formula, symmetry, system, functional, remark, result, experiment
Al2S2Se, I41md, -, AK13, -, mean electronic relative permittivity 3.817; long-wavelength refractive index (mean over directions) 1.954; birefringence (extraordinary less ordinary index) -0.039, -
Sr2IrH5, I4mm, -, DFT-PBEsol, -, elastic Debye temperature 313.0 K, -
B5N4Sb, Imm2, -, DFT-PBEsol, -, energy of formation -0.35 eV/atom, -
Nb3Ni, Pm-3n, -, PET-OMat-S (machine-learned potential), -, longitudinal speed of sound in a polycrystal 5.697 km/s; transverse speed of sound in a polycrystal 2.973 km/s; elastic Debye temperature 388.4 K, -
HfTi3C2, Pm, -, DFT-HSE06, -, calculated band gap 0.00 eV, -
DyMn2Si2, I4/mmm, -, MACE-MPA-0 (machine-learned potential), -, volume 15.7 Å³/atom, -
BaCu3O4, Cmmm, (010) plane strained biaxially by +2%, PBEsol+D3(BJ), -, density of states within about 0.2 eV of the Fermi level 0.337 states/eV per atom; spin polarisation near the Fermi level 0.08 %; largest spin moment on one atom 0.211 μB, -
CrB-type YCo, -, -, DFT-HSE06, -, volume 22.0 Å³/atom, -
CaCoF6, R-3m, at the lattice parameters of BaCoF6, DFT-HSE06, without LO-TO splitting, top optical phonon 554 cm-1, -
CsLaTe2, R3m, +1.2% uniaxial strain along [11-20], DFT-HSE06, -, lattice constant c 26.98 Å; density 4.970 g/cm³; mean distance to the nearest neighbour 3.397 Å; shortest distance from Cs to its first shell of neighbours 3.833 Å; longest distance from Cs to its first shell of neighbours 3.921 Å; mean transverse strain -0.325 %, -
GeSi6C, P-42m, -, vdW-DF2, -, density of states within about 0.2 eV of the Fermi level 0.028 states/eV per atom, -
IrNiCuAl, F-43m, -, DFT-PBEsol, -, "elastic constant C44 128.9 GPa; Drude plasma energy (mean over directions) 4.991 eV; resistivity times mean free path, ρλ (mean over directions) 11.62 10⁻¹⁶ Ω m²; Poisson's ratio (Hill average) 0.358", -
LiHfRhPb, F-43m, -, DFT-PBEsol, -, energy of formation -0.51 eV/atom, -
LiMgPtBi, F-43m, -, DFT-HSE06, -, density of states within about 0.2 eV of the Fermi level 0.159 states/eV per atom; mean Fermi velocity 7.386 10⁵ m/s; shear modulus (Hill average) 23.27 GPa; Young's modulus (Hill average) 63.85 GPa; elastic constant C11 97.61 GPa; elastic constant C12 75.62 GPa, -
Pb5Ge4Si3, P3m1, -, PET-OMat-S (machine-learned potential), -, elastic constant C44 6.19 GPa; Poisson's ratio (Hill average) 0.391; longitudinal speed of sound in a polycrystal 2.881 km/s; transverse speed of sound in a polycrystal 1.221 km/s; elastic Debye temperature 132.5 K, -
CdS, C2, -, PET-OMat-S+D3(BJ) (machine-learned potential), -, volume 21.6 Å³/atom, CdS (F-43m): volume 24.81 Å³/atom (diffraction)
ZrMoS3Te, P3m1, -, r2SCAN+rVV10, -, density 5.143 g/cm³; mean distance to the nearest neighbour 2.548 Å; lattice constant a 3.510 Å; lattice constant c 12.44 Å; mean distance from the Mo site to its 6 nearest neighbours 2.466 Å, -
Rh6Cu3SnSi2, Immm, -, DFT-HSE06, -, density of states within about 0.4 eV of the Fermi level 0.278 states/eV per atom; energy of mixing from Rh2CuSi and Rh2CuSn in the Fm-3m structure 12.17 meV/atom, -
Mn2CoIn, P4mm, -, SCAN, -, net moment 2.18 μB/atom, "Mn2CoIn (F-43m): saturation moment per atom 0.475 μB (polycrystal, 5 K, SQUID)"
AuAgInSn3, Pmm2, -, PET-MAD-S 1.6 (machine-learned potential), -, highest zone-centre vibration of the computed cell 139.9 cm⁻¹; energy of mixing from AuAgIn4 and AuAgSn4 in the P4/mmm structure -5.102 meV/atom, -
TiNH, F-43m, shear strain of +3% between the [001] and [110] directions, DFT-r2SCAN, -, energy relative to the unstrained cell -0.165 meV/atom; shear stress 0.706 GPa, -
FeB-type titanium monosilicide, Pnma, "+1% biaxial strain in (001), no Poisson relaxation", optB86b-vdW, -, "density of states within about 0.2 eV of the Fermi level 0.315 states/eV per atom; energy relative to the unstrained cell 3.173 meV/atom; mean in-plane stress, positive in tension 3.443 GPa", -
Al2GeTe, I-42d, +1.5% shear strain between [100] and [001], DFT-r2SCAN, -, energy relative to the unstrained cell 0.778 meV/atom; shear stress 0.621 GPa, -
MoRh, P4/mmm, -, DFT-PBEsol, -, lowest optical phonon at the zone centre (negative if imaginary) 153.6 cm⁻¹, -
Ca2CdTe2S, Immm, on the lattice of Ca2MgTe2S, DFT-r2SCAN, -, calculated band gap 1.19 eV, -
Bi4SSe5, C2/m, -, PET-MAD-S 1.6 (machine-learned potential), -, bulk modulus 27 GPa, -
TiIn, Pmma, -, DFT-r2SCAN, -, volume 19.1 Å³/atom, -
chalcopyrite ZGP, -, "-1.5% biaxial strain in (001), no Poisson relaxation", DFT-PBEsol, -, lowest optical phonon at the zone centre (negative if imaginary) 89.77 cm⁻¹, -
TeSe2, C2/m, -, vdW-DF2, -, volume 31.6 Å³/atom, -
SnGeSi6, Pm, shear strain of +1.5% between the [100] and [001] directions, DFT-PBEsol, -, energy relative to the unstrained cell 0.620 meV/atom; shear stress 0.606 GPa, -
SnSi2Ge2O9, C2, -, HISS, -, bulk modulus 115 GPa, -
CdMg2SeTe2, C222, on the lattice of CdMg2STe2, DFT-HSE06, -, calculated band gap 1.73 eV, -